First-principles data

HSE06@PBE gives ordered Sn0.75Si0.25O2 [Immm] a calculated E_gap of 3.54 eV.
PET-MAD-S 1.6 (machine-learned potential) predicts that GaAl3PSb3 [Cm] has a V/N of 26.9 Å^3/atom.
In the lab, SrS (Fm-3m) shows a band gap of 4.1 eV. GW (G0W0 from PBE) predicts that rock-salt SrS has a calculated E_gap of 3.91 eV.
PBEsol gives a neutral As-on-In antisite defect in Al3InPAs3 [Amm2] (32-atom cell) a mean outward NN displacement Δr around the defect of -0.005 Å and a largest host-atom relaxation distance of 0.014 Å.
r2SCAN+rVV10 predicts that Ca2TiRuO6 [P4/mmm] has a density of states N(E) averaged over approximately EF ± 0.4 eV of 0.262 states/eV per atom, a spin polarization P close to the Fermi level of -14.88 % and a largest on-site spin moment of 0.694 μ_B.
rev-vdW-DF2 gives an isolated sheet of SnSb2Te4 [R-3m] (1 layer) a CBM depth below vacuum of 4.44 eV.
MACE-MPA-0 (machine-learned potential) gives the (10-10) face of Ti2NbN3 [P-3m1] (10.4 Å film) a surface energy σ of 2.44 J/m2.
optB88-vdW predicts that the (100) face of Si2CGe [P-4m2] (5.2 Å film) has a density of states N(E) averaged over approximately EF ± 0.2 eV of 0.363 states/eV per atom.
PBE gives the (110) face of RbNaTiF6 [F-43m] (12.0 Å film) a CBM depth below vacuum of 3.95 eV.
PBEsol predicts that the (110) face of CrTaO4 [I41md] (7.0 Å film) has a surface energy σ of 1.36 J/m2.
r2SCAN gives N substituting for C (site 1 of 6) in SnSi5C6 [P3m1] (16.7% N) a cell parameter a of 3.157 Å, a c of 15.51 Å, an avg. dopant–NN distance (4 neighbors) of 1.913 Å and a relative change in mean atomic volume of -0.670 %.
PET-OMat-S (machine-learned potential) predicts that CoPtGeSi [P21] has an enthalpy of formation of -0.30 eV/atom.
PBEsol predicts that Ge15P [R-3m] (close pair) has a density of states N(E) averaged over approximately EF ± 0.4 eV of 0.119 states/eV per atom.
In experiments on MgIn (P4/mmm), the volume is 23.03 Å³/atom (diffraction). PET-MAD-S 1.6 (machine-learned potential) gives MgIn [P4/mmm] a V/N of 22.4 Å^3/atom.
When AlN (F-43m) is measured, the band gap is 5.34 eV (zincblende). LDA gives AlN [F-43m] a calculated E_gap of 3.25 eV.
In the lab, Ag (Fm-3m) shows a work function of 4.7 eV (clean surface). PBE gives the (0001) surface of 4H-Ag [P63/mmc] (12.1 Å film) a workfunction of 4.51 eV.
PBEsol predicts that a neutral N monovacancy (site 1 of 6) in HfZr2N3 [Cm] (36-atom cell, from the pure elements) has a formation enthalpy of 3.58 eV.
PBEsol gives the (11-20) face of Al3NPAs [P3m1] (7.3 Å film) a surface energy σ of 0.42 J/m2.
PBE+D3(BJ) predicts that an isolated sheet of BiSbBr6 [R3] (1 layer) has an enthalpy of formation of -0.84 eV/atom.
r2SCAN+SOC gives a (010)-oriented film of ordered TaAs0.5P0.5 (about 8 Å thick ({100} on the underlying tetragonal axes)) a workfunction of 4.80 eV.
Experiment gives Si (Ia-3) a volume of 18.26 Å³/atom (diffraction). GFN1-xTB (tight binding) predicts that Si [Ia-3] has a V/N of 20.2 Å^3/atom.
PBE gives the (11-20) face of Ga3SbAs2 [P3m1] (8.4 Å film) a calculated E_gap of 0.87 eV.
PBEsol predicts that the (11-20) face of LaY [P-6m2] (10.9 Å film) has an average nearest-neighbor distance of 3.470 Å, a film thickness measured between the outermost atomic centers of 9.156 Å and a shortest nearest-neighbor distance of 3.462 Å.
PBEsol predicts that the (010) face of ordered Mg0.5Zn0.5O [Pmc21] (11.2 Å film) has an ionization potential of 5.20 eV.